Crystal & Symmetry & Case & Functional & Theoretical smallest valence-to-conduction band gap at the same k-point [eV] & observed \\
\hline
LiF & Fm-3m & (001) surface, 13.7 Å film & LDA & 7.269 & bulk LiF (Fm-3m): band gap 13.7 eV (single crystal, optical absorption) \\
(11$\bar{2}$0) trigonal CdHgZnSe$_3$ surface & P3m1 & 4.2 Å slab & HSE & 2.616 & - \\
skippenite (Bi$_2$Se$_2$Te) & R$\bar{3}$m & freestanding sheet, 2L & HSE06@PBE & 1.162 & bulk Bi2Se2Te (alloy, R-3m): band gap 0.25 eV (ARPES at 10-80 K) \\
ZnSe & - & (10-10) film, about 10 Å thick, with O for the outermost Se & GGA-PBE & 0.916 & - \\